Computed values

* tungsten iron boride (W₂FeB₂) [Immm, no. 71], (100) facet, slab thickness = 6.3 Å: PBE (remark: doubtful) D(E) averaged from about 0.2 eV below to about 0.2 eV above EF 0.968 states/eV per atom
* WAlBi [I4mm], (100) surface, 7.0 Å film: PBE D(E) averaged from about 0.2 eV below to about 0.2 eV above EF 0.662 states/eV per atom
* hcp Al(101̄0) surface [P6₃/mmc, no. 194], slab thickness = 14.8 Å: PBE specific surface energy 0.83 J m-2 [lab value: Al (fcc, Fm-3m): mean surface energy 1.1 J/m²]
* Li-Hf-Rh-In compound LiHf₂Rh₄In [R3̄m, no. 166], V_Rh× center (next to 4 Hf, 1 In, 3 Li and 6 Rh), vs. pure elements, 32 atoms/cell: r2SCAN (remark: doubtful: it includes the strain energy of another functional's geometry) formation energy E_f 2.60 eV
* ordered W₀.₅Mo₀.₅Se₁.₅Te₀.₅ [C2/m, no. 12], 2D form, thickness 1 layer: rev-vdW-DF2 (remark: doubtful) conduction band minimum below the vacuum level 4.19 eV
* HgZn7SeS7 [Pm]: HSE06@PBE calculated band gap 2.25 eV
* PtSnS [P213], (001) surface, 6.1 Å film: PBEsol mean nearest-neighbour (NN) spacing 2.387 angstrom, vertical distance between the film's topmost and bottommost nuclei 4.250 angstrom, shortest interatomic contact 2.337 angstrom
* HfSiC2 [P63mc]: PBEsol (remark: doubtful) static k value 18.8
* hafnium zirconium nitride (HfZr₂N₃) [P3̄m1, no. 164]: PBEsol D(E) averaged from about 0.4 eV below to about 0.4 eV above EF 0.320 states/eV per atom
* chalcopyrite CuBS₂, Cl_S center, substituted fraction x = 1/16: MS2 total spin magnetic moment of the cell 1 μB, maximum local spin moment 0.173 μB
* rutile HfO₂ [P4₂/mnm, no. 136], N_O center, substituted fraction x = 1/16: HSE06 (remark: doubtful) calculated largest spacing between adjacent energy levels near the Fermi level 2.675 eV [lab value: undoped HfO2 (phase not stated): band gap 6.0 eV]
* ordered Hf₀.₆Zr₀.₄N [C2/m, no. 12], V_Zr× center, 30-atom supercell: r2SCAN D(E) averaged from about 0.4 eV below to about 0.4 eV above EF 0.252 states/eV per atom
* ordered InSe₀.₇₅S₀.₂₅ [C2/m, no. 12], 2D form, thickness 1 layer: PBEsol+D3 (remark: doubtful) IP 6.04 eV
* calcium beryllium germanide (CaBe₂Ge₂) [P4/nmm, no. 129]: PBE+D3 (remark: doubtful: it includes the strain energy of another functional's geometry) ΔHf -0.28 eV atom⁻¹
* ordered Al₀.₅In₀.₅P [P4̄m2, no. 115]: GW (G0W0@PBE) calculated band gap 2.09 eV [lab value: Al0.5In0.5P (alloy, F-43m): smallest direct gap 2.61 eV (film, 6e+17 carriers per cm³, p-type cladding layer in laser structure, photoreflectance)]
* titanium vanadium silicide (Ti₅V₃Si₈) [Cmmm, no. 65], Vac_Si× center (next to 4 Si, 6 Ti and 2 V), 32-atom supercell: r2SCAN average outward displacement of the defect's nearest neighbors -0.013 angstrom, largest displacement of a host atom 0.089 angstrom
* hafnium zirconium titanium hydride (HfZr₂Ti₃H₆) [Pm, no. 6]: revPBE (remark: doubtful: it includes the strain energy of another functional's geometry) ΔHf -0.30 eV atom⁻¹
* WMoS4 [Pmmn], sheet, 1 layer: PBE+D3(BJ) reciprocal of the direction-averaged inverse hole effective mass 0.496 m_0
* lithium bismuth iodide (LiBiI₄) [Imma, no. 74], (110) facet, slab thickness = 12.5 Å: HSE06 (remark: doubtful: differences from other cells or methods may come from unequal k-meshes, smearings or other settings) calculated lowest direct bandgap 2.787 eV
* SiGe [Pmma], (001) surface, 5.6 Å film, hydrogen-capped: PET-OMAD-S (machine-learned potential) surface formation energy with respect to the bulk and H₂ molecules 0.579 J m-2
* BiSbTe3 [R3m], neutral Te vacancy (next to 3 Bi and 3 Sb), 35-atom cell: PBE+D3 calculated highest occupied to lowest unoccupied eigenvalue gap 0.000 eV
* cadmium magnesium zinc oxide (Cd₂Mg₃ZnO₆) [P1, no. 1]: r2SCAN reciprocal of the direction-averaged inverse hole effective mass 1.088 m_0, energy relative to the composition-weighted average of CdZn₂O₃ and CdMg₂O₃ in their R3 forms -1.703 meV/atom
* cubic BaSnO₃ [Pm3̄m, no. 221]: RPBE+D3 polycrystalline longitudinal sound velocity 5.958 km/s, transverse wave speed cT in a polycrystalline solid 3.564 km/s, θD from elastic constants 478.0 K [lab value: longitudinal speed of sound 6.373 km/s (polycrystal, 95% dense, ultrasonic pulse-echo), transverse speed of sound 3.81 km/s (at 95% of the theoretical density, at room temperature, by ultrasonic pulse-echo, on a sintered polycrystal), Debye temperature 522 K (cubic, ceramic, from elastic constants)]
* θ-TaN [P-6m2], (11-20) surface, 8.8 Å film: PW91 D(E) averaged from about 0.2 eV below to about 0.2 eV above EF 0.502 states/eV per atom
* ordered HfSTe₀.₇₅Se₀.₂₅ [Cm, no. 8]: PBE+D3(BJ) average distance from Se to its 3 nearest neighbors 2.681 angstrom, average distance from Te to its 3 nearest neighbors 2.884 angstrom
* VSSe [P63mc], sheet, 4 layers: LDA magnetic moment 0.20 μ_B/atom
* titanium nitride (Ti₈N₅) [P4̄m2, no. 115], F_N center (site 2 of 4), substituted fraction x = 1/10: r2SCAN D(E) averaged from about 0.4 eV below to about 0.4 eV above EF 0.595 states/eV per atom
* ordered Ta₀.₅Nb₀.₅P(010) surface [Imm2, no. 44], slab thickness = 6.7 Å: r2SCAN workfunction 4.85 eV
* Co-Cu-Al compound CoCu₂Al₃ [P4/mmm, no. 123]: PBEsol length of lattice vector a 2.903 angstrom, cell length c 8.735 angstrom
* MnP-type NiSi(100) surface [Pnma, no. 62], slab thickness = 5.1 Å: PBEsol mean nearest-neighbour (NN) spacing 2.262 angstrom, vertical distance between the film's topmost and bottommost nuclei 4.151 angstrom, shortest interatomic contact 2.247 angstrom
* B₃As₂Sb(112̄0) surface [P3m1, no. 156], slab thickness = 7.0 Å: r2SCAN IP 5.22 eV
* ramsdellite MnO₂(001) surface, slab thickness = 9.2 Å: PBE (remark: not the ground state) magnetic moment 1.00 μ_B/atom